[HSE06] C3H7Br2NO2Pb (P21/c): calculated smallest direct band-gap energy Eg,dir = 3.22 eV, bandgap calculated with spin–orbit coupling (SOC) = 2.65 eV, calculated direct band gap with SOC = 2.65 eV
[HSE06] SrCaZnP2 (Cmc21): calculated smallest direct band-gap energy Eg,dir = 1.83 eV, bandgap calculated with spin–orbit coupling (SOC) = 1.55 eV
[HSE06] KMnScS3 (Cmcm): calculated smallest direct band-gap energy Eg,dir = 2.81 eV
[r²SCAN+rVV10] K2AuBr2Cl2 (Fmmm): calculated smallest direct band-gap energy Eg,dir = 0.71 eV, bandgap calculated with spin–orbit coupling (SOC) = 0.46 eV
[r²SCAN+rVV10] K2Ge3Te5 (C2/m): calculated smallest direct band-gap energy Eg,dir = 0.23 eV, bandgap calculated with spin–orbit coupling (SOC) = 0.12 eV
[HSE06] K2HgTiS4 (I-4): calculated smallest direct band-gap energy Eg,dir = 2.07 eV, bandgap calculated with spin–orbit coupling (SOC) = 1.99 eV, calculated direct band gap with SOC = 2.06 eV
[r2SCAN] ordered K0.5Na0.5O3 (P-1): calculated smallest direct band-gap energy Eg,dir = 0.21 eV
[HSE06] Rb2SrPu3O12 (P-1): calculated smallest direct band-gap energy Eg,dir = 2.81 eV
[HSE06] Na2MnNpS4 (P2/m): calculated smallest direct band-gap energy Eg,dir = 2.13 eV
[GW (G₀W₀@r²SCAN)] BaHfN2 (P4/nmm): calculated smallest direct band-gap energy Eg,dir = 2.52 eV, QP weight at the VBM = 0.76, CBM quasiparticle weight Z = 0.80, bandgap calculated with spin–orbit coupling (SOC) = 2.43 eV, calculated direct band gap with SOC = 2.43 eV [experiment: smallest direct gap = 2.18 eV (298 K, diffuse reflectance), band gap = 2.17 eV (polycrystal, optical absorption edge)]
[r²SCAN+rVV10] C10H10N4O8U (P-1): calculated smallest direct band-gap energy Eg,dir = 2.33 eV, bandgap calculated with spin–orbit coupling (SOC) = 2.15 eV
[HSE06] Zn3Al2SeS5 (R3): calculated smallest direct band-gap energy Eg,dir = 3.47 eV, bandgap calculated with spin–orbit coupling (SOC) = 3.41 eV
[HSE06] C12H16CaCl2N4O4 (C2/c): calculated smallest direct band-gap energy Eg,dir = 4.84 eV, bandgap calculated with spin–orbit coupling (SOC) = 4.84 eV
[HSE06] LiNiF4 (P21/c): calculated smallest direct band-gap energy Eg,dir = 3.18 eV
[HSE06] EuPd(IO3)4 (P1): calculated smallest direct band-gap energy Eg,dir = 0.52 eV
[HSE06] KFe2PdCl8 (C2/m): calculated smallest direct band-gap energy Eg,dir = 1.70 eV
[HSE06] CsInVBr6 (P312): calculated smallest direct band-gap energy Eg,dir = 2.61 eV
[HSE06] Na5Bi(P2O7)2 (P-1): calculated smallest direct band-gap energy Eg,dir = 6.04 eV, bandgap calculated with spin–orbit coupling (SOC) = 5.13 eV, calculated direct band gap with SOC = 5.13 eV
[HSE06] chlorine monofluoride (P21/c): calculated smallest direct band-gap energy Eg,dir = 3.81 eV, bandgap calculated with spin–orbit coupling (SOC) = 3.80 eV
[HSE06] NiRuTe4 (P21/c): calculated smallest direct band-gap energy Eg,dir = 0.59 eV
[HSE06] C6H9NO4 (P212121): calculated smallest direct band-gap energy Eg,dir = 6.18 eV, bandgap calculated with spin–orbit coupling (SOC) = 6.10 eV
[HSE06] Co(N2H5)2(SO4)2 (P-1): calculated smallest direct band-gap energy Eg,dir = 5.02 eV
[HSE06] AgCoSe2 (R-3m): calculated smallest direct band-gap energy Eg,dir = 2.00 eV, bandgap calculated with spin–orbit coupling (SOC) = 0.38 eV, calculated direct band gap with SOC = 1.98 eV
[r²SCAN+rVV10] Cs2NbBr5Cl (I4mm): calculated smallest direct band-gap energy Eg,dir = 0.42 eV